{"compound": "GaAl2As3", "space_group": "I-4m2", "system": "on the lattice of GaAl2P3", "method": "WC", "calculated band gap [eV]": 1.12}
{"compound": "AgPdAl₂", "space_group": "Fm3̄m", "method": "revTPSS", "remark": "doubtful", "avg. Fermi velocity v_F [10⁵ m/s]": 12.64}
{"compound": "ZrPtCuAl", "space_group": "F4̄3m", "method": "MACE-MPA-0 (machine-learned potential)", "K_0 [GPa]": 155}
{"compound": "Rb₂CdThSe₄", "space_group": "P2/m", "method": "PET-OMat-S (machine-learned potential)", "shear modulus (VRH average) [GPa]": 11.81, "Hill-averaged Young's modulus [GPa]": 31.41, "isotropic Poisson ratio (VRH)": 0.329, "longitudinal sound speed in the polycrystalline material [km/s]": 2.949, "isotropic aggregate V_S [km/s]": 1.488, "Debye temperature Θ_D from the average sound velocity [K]": 155.9}
{"compound": "Al4P2AsSb", "space_group": "R3m", "method": "PBEsol", "shear modulus (VRH average) [GPa]": 38.37, "Hill-averaged Young's modulus [GPa]": 97.74, "elastic stiffness constant C11 [GPa]": 129.9, "elastic stiffness constant C12 [GPa]": 45.42, "elastic stiffness constant C13 [GPa]": 38.69, "elastic stiffness constant C33 [GPa]": 142.8}
{"compound": "CdAl₄As₄S", "space_group": "R3m", "system": "ε_biax = +1.5% in the (0001) plane", "method": "PBEsol", "strain energy E_s [meV/atom]": 4.457, "average in-plane stress (tensile positive) [GPa]": 2.073}
{"compound": "Sr₂CdO₂ClBr", "space_group": "I4mm", "method": "r²SCAN", "orientationally averaged effective hole mass (harmonic average) [m₀]": 0.623}
{"compound": "WSi₃C₄", "space_group": "Amm2", "system": "(001)-plane biaxial strain: -4.5%, cell clamped out of plane", "method": "MACE-MPA-0 (machine-learned potential)", "strain energy E_s [meV/atom]": 66.09, "average in-plane stress (tensile positive) [GPa]": -23.08}
{"compound": "ordered BaSe₁.₅S₀.₅", "space_group": "P1", "method": "HISS", "calculated band gap [eV]": 2.02}
{"compound": "NaH", "space_group": "R3m", "method": "r²SCAN", "atomic volume [A^3/atom]": 13.9, "experiment": "NaH (Fm-3m): volume 14.53 Å³/atom (diffraction)"}
{"compound": "Hf₄AgSnN₂", "space_group": "P6̄m2", "method": "r²SCAN", "atomic volume [A^3/atom]": 16.3}
{"compound": "Y₃Ru₂Cu", "space_group": "P4/mmm", "method": "r²SCAN+rVV10", "DOS near E_F (about ±0.2 eV) [states/eV per atom]": 0.543}
{"compound": "Cs₂AgTaSe₄", "space_group": "Fddd", "system": "-1% uniaxial strain parallel to [010]", "method": "PBEsol", "longest Ag bond length in the first coordination shell [Å]": 2.613, "mean transverse normal strain [%]": 0.268}
{"compound": "Fe₄Pt₅", "space_group": "I4/mmm", "method": "LDA", "DOS near E_F (about ±0.2 eV) [states/eV per atom]": 1.221, "spin polarization near E_F [%]": -51.44, "maximum local spin moment [Bohr magnetons]": 2.823}
{"compound": "TiP-type ZrAs", "system": "under 5 GPa", "method": "PBEsol", "ρ(300 K) [μΩ·cm]": 27.4, "experiment": "ZrAs (P63/mmc) at ambient pressure: resistivity 393 μΩ cm (powder, 300 K, four-lead)"}
{"compound": "KAlSbH", "space_group": "R3m", "method": "PBEsol on HSE06 bands + spin-orbit coupling", "orientation-averaged electron mobility at 300 K [cm2/V·s]": 51.50, "basal-plane electron mobility at 300 K [cm2/V·s]": 70.33, "mobility of electrons parallel to the c axis at T = 300 K [cm2/V·s]": 13.85, "300 K hole mobility μ_p, avg. over crystal directions [cm2/V·s]": 85.86, "hole mobility in the ab plane at 300 K [cm2/V·s]": 128.8, "out-of-plane (c-axis) hole mobility at 300 K [cm2/V·s]": 0.016}
{"compound": "Sn2Si3C4Ge", "space_group": "R3m", "system": "at 1.5 GPa", "method": "r²SCAN+SOC", "DOS near E_F (about ±0.2 eV) [states/eV per atom]": 0.097}
{"compound": "Au2SbCuIn2", "space_group": "P-4m2", "method": "r²SCAN+SOC", "calculated band gap [eV]": 0.00}
{"compound": "CaMgGe", "space_group": "P6₃mc", "method": "PET-OMAD-S (machine-learned potential)", "ΔH_f [eV atom⁻¹]": -0.54}
{"compound": "TiMoRu₃Co₃", "space_group": "P4̄m2", "method": "PBEsol", "elastic stiffness constant C33 [GPa]": 381.3, "elastic stiffness constant C44 [GPa]": 181.9, "isotropic Poisson ratio (VRH)": 0.291, "longitudinal sound speed in the polycrystalline material [km/s]": 6.637, "isotropic aggregate V_S [km/s]": 3.605, "Debye temperature Θ_D from the average sound velocity [K]": 516.2}
{"compound": "Sr₂OsRuFe₂Si₄", "space_group": "C222", "method": "PBEsol", "remark": "not the ground state; without LO-TO splitting", "top zone-centre optical mode [cm-1]": 431}
{"compound": "Ni₄SnSiO₈", "space_group": "F4̄3m", "method": "HSE06", "lowest Γ-point phonon frequency excluding acoustic modes (imaginary reported as negative) [cm-1]": 151.4}
{"compound": "GaAl₄BP₆", "space_group": "Cm", "method": "r²SCAN+D3(BJ)", "orientationally averaged effective hole mass (harmonic average) [m₀]": 0.392}
{"compound": "Ba₂CuO₃", "space_group": "Immm", "system": "ε_biax = -0.75% in the (001) plane", "method": "MACE-MPA-0 (machine-learned potential)", "remark": "without LO-TO splitting", "top zone-centre optical mode [cm-1]": 432}